Simulation summary

We ran GGA-PBE on Mg7V (I4/mmm) (+1.2% biaxial strain in the (110) plane) and found that its density of states within about 0.4 eV of the Fermi energy is 0.534 states/eV per atom, its maximum atom-resolved spin moment is 2.511 μB, its strain-induced change in total energy is 0.793 meV atom⁻¹ and its average in-plane stress (tensile positive) is 0.497 GPa.
We ran GGA-PBEsol on GeSi3O8 (C2) (uniaxial strain ε = -2.4% along [010]) and found that its strain-induced change in total energy is 1.611 meV atom⁻¹ and its uniaxial stress (tension positive) is -1.058 GPa.
We ran GGA-PBE on InLiO (P4/mmm) ((001) plane strained biaxially by +1%) and found that its density of states within about 0.2 eV of the Fermi energy is 0.162 states/eV per atom, its strain-induced change in total energy is 1.160 meV atom⁻¹ and its average in-plane stress (tensile positive) is 1.291 GPa.
We ran GGA-PBEsol on FeCoNi2 (Pmm2) ((100) plane strained biaxially by +2.4%) and found that its distance from nickel to the furthest atom in its first coordination sphere is 2.551 Å and its ε_⊥ (normal to the (100) plane) is -2.906 %.
We ran SevenNet-l3i5 (machine-learned potential) on Pb2ZrTiO6 (P4/mmm) and found that its lowest optical phonon frequency at Γ (imaginary shown as negative) is -291.5 cm-1.
We ran r²SCAN+rVV10 on rhombohedral B13N2 (at 4 GPa) and found that its calculated band-gap energy is 0.00 eV.
We ran LDA on CrNbO4 (Cmmm) and found that its density of states within about 0.2 eV of the Fermi energy is 0.247 states/eV per atom, its spin polarization near the Fermi level is 69.74 % and its maximum atom-resolved spin moment is 2.483 μB.
We ran GGA-PBEsol on ZnGeN2 (P21/c) and found that its lattice parameter a is 5.483 Å, its b-axis lattice constant is 6.382 Å, its lattice parameter c is 5.485 Å, its calculated density is 5.747 g/cc, its nearest-neighbor distance averaged over all atoms is 1.898 Å and its β angle of the conventional unit cell is 91.07 deg.
We ran GGA-PBEsol on In4AlNAs4 (Cm) and found that its heat of formation is -0.15 eV/atom.
We ran GGA-PBEsol on HfZr3O8 (Cmmm) and found that its distance from zirconium to the furthest atom in its first coordination sphere is 2.197 Å.
We ran MACE-MPA-0 (machine-learned potential) on CaMgS2 (R-3m) and found that its lowest optical phonon frequency at Γ (imaginary shown as negative) is 162.2 cm-1.
We ran PBE+D3(BJ) on Ba3AlAs3 (Cmce) and found that its electron band mass is 0.66 m_0.
We ran PET-OMat-S (machine-learned potential) on CdCoC2S6 (R-3) and found that its lowest optical phonon frequency at Γ (imaginary shown as negative) is 42.33 cm-1.
We ran GGA-PBE on Fe3Ni5Zn2 (P4/mmm) and found that its density of states within about 0.2 eV of the Fermi energy is 0.601 states/eV per atom, its spin polarization near the Fermi level is -38.43 % and its maximum atom-resolved spin moment is 2.685 μB.
When GaBPSb (R3m) is calculated with GGA-PBEsol, the density of states within about 0.2 eV of the Fermi energy is 0.319 states/eV per atom and the avg. Fermi velocity v_F is 10.19 10⁵ m/s.
When CuZr (R-3m) is calculated with GGA-PBE, the volume is 18.5 A^3/atom.
We ran GGA-PBE on Cd4S3Se (R3m) (+2% biaxial strain in the (0001) plane) and found that its lattice parameter a is 4.325 Å, its lattice parameter c is 81.85 Å, its calculated density is 4.695 g/cc, its nearest-neighbor distance averaged over all atoms is 2.591 Å, its d_min(S–first shell) is 2.572 Å and its distance from sulfur to the furthest atom in its first coordination sphere is 2.612 Å.
When LiMgN (Pnma) is calculated with PBE+D3(BJ) (remark: doubtful), the lowest optical phonon frequency at Γ (imaginary shown as negative) is 157.2 cm-1.
We ran rVV10 on ScBN2 (C2/m) and found that its mean bond length between the Sc site and its 3 nearest neighbours is 2.252 Å.
We ran revPBE on Ta3V3GaGe (R3) and found that its density of states within about 0.2 eV of the Fermi energy is 1.488 states/eV per atom.
When Mo2Ag2Cu (I4mm) is calculated with EAM (force field) (remark: doubtful: it relaxed to a cell whose proportions differ from the given one's by over 8%), the C44 is 60.18 GPa.
We ran r²SCAN+D3(BJ) on wurtzite AlSb and found that its heat of formation is -0.23 eV/atom. In experiments on AlSb (F-43m), the formation enthalpy is -50.4 kJ/mol (298 K, tabulated standard enthalpy).
When Sc3Al (P63/mmc) is calculated with r²SCAN, the calculated band-gap energy is 0.00 eV.
We ran MACE-MPA-0 (machine-learned potential) on PbSrZr2O6 (Amm2) and found that its volume is 15.1 A^3/atom.
When Ga2AlN2Sb (P3m1) is calculated with GGA-PBE, the lowest optical phonon frequency at Γ (imaginary shown as negative) is 43.15 cm-1.
When Ca4Sb2O (I4/mmm) (with the lattice vectors of Ca4As2O) is calculated with HSE06, the calculated band-gap energy is 1.31 eV.
When Mg4Bi2BrCl (P2/m) is calculated with GGA-PBE (remark: doubtful: the cells may differ in a second way, such as a distortion that only some of them made, so their differences needn't come from the stated change), the reciprocal of the direction-averaged inverse hole effective mass is 0.111 m_0, the Voigt–Reuss–Hill shear modulus is 9.16 GPa and the Hill Young's modulus E_H is 25.08 GPa.
We ran GGA-PBEsol on ZrS2 (P21/c) and found that its calculated minimum direct band gap is 0.853 eV.
When C14 TiZn2 is calculated with GGA-PBEsol, the calculated density is 6.900 g/cc, the nearest-neighbor distance averaged over all atoms is 2.583 Å, the lattice parameter a is 4.978 Å, the lattice parameter c is 8.012 Å and the mean bond length between the Ti site and its 16 nearest neighbours is 2.933 Å. When it is measured, a = 5.064, c = 8.21 Å (MgZn2 type (C14), X-ray diffraction).
When hexagonal WSi2 is calculated with PET-OMat-S (machine-learned potential), the volume is 13.6 A^3/atom. Experimentally, WSi2 (I4/mmm) has a volume of 13.48 Å³/atom (diffraction).
When Ge3Sn3N8 (P-6) is calculated with PET-OMat-S (machine-learned potential), the B_0 is 92 GPa.
We ran LDA on AuAg3In (R3m) and found that its density of states within about 0.2 eV of the Fermi energy is 0.274 states/eV per atom.